| Formula | Space group | Theory | Remark | Result | lab value |
|---|---|---|---|---|---|
| NaCl-type europium selenide | - | HSE06 hybrid DFT | - | maximum magnetic moment on an individual atom 6.92 μB; volume magnetization μ$_{0M}$ 1.36 T; min(E$_{non}$-FM) − E$_{FM}$ 2 meV per magnetic atom | ordered moment = 6.96 μB (NaCl type, for Eu, extrapolated to 0 K), saturation magnetisation = 1.32 T |
| Li$_5$Fe$_3$N$_4$ | I$\bar{4}$2m | r2SCAN meta-GGA | - | maximum magnetic moment on an individual atom 3.01 μB; volume magnetization μ$_{0M}$ 0.31 T | - |
| BaNiS2 | P4/nmm | r2SCAN+rVV10 | - | maximum magnetic moment on an individual atom 1.01 μB; volume magnetization μ$_{0M}$ 0.00 T; magnitude of the spin polarisation P at the Fermi energy 0.0 %; min(E$_{non}$-FM) − E$_{FM}$ -52 meV per magnetic atom | - |
| KMn$_4$AsSe$_3$ | I$\bar{4}$m2 | r2SCAN meta-GGA | - | maximum magnetic moment on an individual atom 4.02 μB; volume magnetization μ$_{0M}$ 0.00 T; min(E$_{non}$-FM) − E$_{FM}$ -429.3 meV per magnetic atom | - |
| neptunium dioxide (NpO$_2$) | Fm$\bar{3}$m | r2SCAN meta-GGA | - | maximum magnetic moment on an individual atom 2.69 μB; volume magnetization μ$_{0M}$ 0.87 T; min(E$_{non}$-FM) − E$_{FM}$ 12 meV per magnetic atom | - |
| AgMnSeI | Cc | r2SCAN meta-GGA | - | maximum magnetic moment on an individual atom 4.23 μB; volume magnetization μ$_{0M}$ 0.00 T; min(E$_{non}$-FM) − E$_{FM}$ -65 meV per magnetic atom | - |
| Mn$_2$CrHf$_2$N$_5$ | P1 | r2SCAN+rVV10 | - | maximum magnetic moment on an individual atom 3.96 μB; volume magnetization μ$_{0M}$ 0.00 T; min(E$_{non}$-FM) − E$_{FM}$ -97 meV per magnetic atom | - |
| ThMnAsN | P4/nmm | r2SCAN+rVV10 | - | maximum magnetic moment on an individual atom 3.86 μB; volume magnetization μ$_{0M}$ 0.00 T; min(E$_{non}$-FM) − E$_{FM}$ -480.2 meV per magnetic atom | - |
| AcTiO$_3$ | R$\bar{3}$c | r2SCAN meta-GGA | the magnetic order is undecided | maximum magnetic moment on an individual atom 0.65 μB; volume magnetization μ$_{0M}$ 0.18 T; magnitude of the spin polarisation P at the Fermi energy 95 %; min(E$_{non}$-FM) − E$_{FM}$ 2 meV per magnetic atom | - |
| Fe$_2$OF$_4$·2H$_2$O | Cmce | r2SCAN+U | - | maximum magnetic moment on an individual atom 3.77 μB; volume magnetization μ$_{0M}$ 0.00 T; min(E$_{non}$-FM) − E$_{FM}$ -244 meV per magnetic atom | - |
| LaYNi$_2$O$_6$ | P2$_1$ | r2SCAN meta-GGA | - | maximum magnetic moment on an individual atom 1.29 μB; volume magnetization μ$_{0M}$ 0.21 T; min(E$_{non}$-FM) − E$_{FM}$ 5 meV per magnetic atom | - |
| ZrFe$_5$Pt$_4$ | P4/m | r2SCAN meta-GGA | - | maximum magnetic moment on an individual atom 3.14 μB; volume magnetization μ$_{0M}$ 1.26 T; magnitude of the spin polarisation P at the Fermi energy 69 %; min(E$_{non}$-FM) − E$_{FM}$ 72 meV per magnetic atom | - |
| LuMnGa | P$\bar{6}$2m | r2SCAN meta-GGA | - | maximum magnetic moment on an individual atom 3.90 μB; volume magnetization μ$_{0M}$ 0.00 T; magnitude of the spin polarisation P at the Fermi energy 0.0 %; min(E$_{non}$-FM) − E$_{FM}$ -163 meV per magnetic atom | - |
| CaUF6 | P21/m | r2SCAN meta-GGA | the magnetic order is undecided | maximum magnetic moment on an individual atom 1.68 μB; volume magnetization μ$_{0M}$ 0.00 T; min(E$_{non}$-FM) − E$_{FM}$ 0.0 meV per magnetic atom | - |
| K$_2$Ca$_2$CuO$_2$(CO$_3$)$_2$ | Cmce | r2SCAN meta-GGA | - | maximum magnetic moment on an individual atom 0.50 μB; volume magnetization μ$_{0M}$ 0.00 T; min(E$_{non}$-FM) − E$_{FM}$ -65 meV per magnetic atom | - |
| KMoO$_3$ | Pm$\bar{3}$m | r2SCAN+U | the magnetic order is undecided | maximum magnetic moment on an individual atom 0.51 μB; volume magnetization μ$_{0M}$ 0.00 T; magnitude of the spin polarisation P at the Fermi energy 0.0 %; min(E$_{non}$-FM) − E$_{FM}$ -3 meV per magnetic atom | - |
| Cs$_2$CoCrS$_4$ | C2 | r2SCAN meta-GGA | - | maximum magnetic moment on an individual atom 2.11 μB; volume magnetization μ$_{0M}$ 0.00 T; min(E$_{non}$-FM) − E$_{FM}$ -47 meV per magnetic atom | - |
| Li$_2$Pd$_5$F$_{12}$ | Immm | r2SCAN meta-GGA | - | maximum magnetic moment on an individual atom 1.32 μB; volume magnetization μ$_{0M}$ 0.00 T; min(E$_{non}$-FM) − E$_{FM}$ -123 meV per magnetic atom | - |
| PuCm$_2$O$_5$ | R$\bar{3}$m | DFT (PBEsol) | the magnetic order is undecided | maximum magnetic moment on an individual atom 6.15 μB; volume magnetization μ$_{0M}$ 0.00 T; magnitude of the spin polarisation P at the Fermi energy 0.0 %; min(E$_{non}$-FM) − E$_{FM}$ -20 meV per magnetic atom | - |
| LaMg2FeNi8 | R-3m | r2SCAN meta-GGA | - | maximum magnetic moment on an individual atom 2.88 μB; volume magnetization μ$_{0M}$ 0.41 T; magnitude of the spin polarisation P at the Fermi energy 64 %; min(E$_{non}$-FM) − E$_{FM}$ 78.5 meV per magnetic atom | - |
| Ce2UO6 | Immm | r2SCAN+U | - | maximum magnetic moment on an individual atom 0.95 μB; min(E$_{non}$-FM) − E$_{FM}$ 5.9 meV per magnetic atom | - |
| manganese(II) chloride (MnCl$_2$) | P$\bar{3}$m1 | DFT (PBE) | - | maximum magnetic moment on an individual atom 4.32 μB; volume magnetization μ$_{0M}$ 0.43 T; min(E$_{non}$-FM) − E$_{FM}$ -61 meV per magnetic atom | - |
| ThNiSb | P-62m | r2SCAN meta-GGA | the magnetic order is undecided | maximum magnetic moment on an individual atom 0.12 μB; volume magnetization μ$_{0M}$ 0.05 T; magnitude of the spin polarisation P at the Fermi energy 1 %; min(E$_{non}$-FM) − E$_{FM}$ 2.4 meV per magnetic atom | - |
| V$_2$F$_7$ | P2$_1$/c | r2SCAN+U+rVV10 | - | maximum magnetic moment on an individual atom 1.53 μB; volume magnetization μ$_{0M}$ 0.00 T; min(E$_{non}$-FM) − E$_{FM}$ -3.5 meV per magnetic atom | - |
| LiFe$_3$Co$_3$P$_4$ | P$\bar{6}$m2 | r2SCAN meta-GGA | - | maximum magnetic moment on an individual atom 2.17 μB; volume magnetization μ$_{0M}$ 0.00 T; magnitude of the spin polarisation P at the Fermi energy 0.0 %; min(E$_{non}$-FM) − E$_{FM}$ -86.1 meV per magnetic atom | - |
| ZnNiCr$_4$S$_8$ | F$\bar{4}$3m | r2SCAN meta-GGA | - | maximum magnetic moment on an individual atom 2.73 μB; volume magnetization μ$_{0M}$ 0.48 T; min(E$_{non}$-FM) − E$_{FM}$ -61 meV per magnetic atom | - |
| NiAs-type chromium monotelluride | - | r2SCAN meta-GGA | - | maximum magnetic moment on an individual atom 3.86 μB; volume magnetization μ$_{0M}$ 0.98 T; magnitude of the spin polarisation P at the Fermi energy 100 %; min(E$_{non}$-FM) − E$_{FM}$ 88 meV per magnetic atom | ordered moment = 2.45 μB (NiAs type, for Cr), saturation magnetisation = 0.302 T (298 K) |
| CrF3 | Im-3 | r2SCAN+U | - | maximum magnetic moment on an individual atom 2.39 μB; volume magnetization μ$_{0M}$ 0.00 T; min(E$_{non}$-FM) − E$_{FM}$ -17 meV per magnetic atom | CrF3 (R-3c): ordered moment = 3 μB (for Cr, 4.2 K) |
| CuVF$_6$ | P2$_1$/c | r2SCAN+U+rVV10 | - | maximum magnetic moment on an individual atom 0.87 μB; volume magnetization μ$_{0M}$ 0.00 T; min(E$_{non}$-FM) − E$_{FM}$ -47 meV per magnetic atom | - |
| CrNbF6 | I4/mmm | DFT (PBE) | - | maximum magnetic moment on an individual atom 3.00 μB; volume magnetization μ$_{0M}$ 0.00 T | - |
| ZrCr$_4$As$_2$ | P4$_2$/mnm | r2SCAN meta-GGA | - | maximum magnetic moment on an individual atom 2.86 μB; volume magnetization μ$_{0M}$ 0.00 T; magnitude of the spin polarisation P at the Fermi energy 0.0 %; min(E$_{non}$-FM) − E$_{FM}$ -303 meV per magnetic atom | - |
| CoSn(BO$_3$)$_2$ | R$\bar{3}$ | r2SCAN+rVV10 | the magnetic order is undecided | maximum magnetic moment on an individual atom 2.61 μB; volume magnetization μ$_{0M}$ 0.37 T; min(E$_{non}$-FM) − E$_{FM}$ 0.0 meV per magnetic atom | saturation moment per atom = 0.213 μB (powder, in a saturating field, 1.8 K, saturation magnetization in fields up to 14 T) |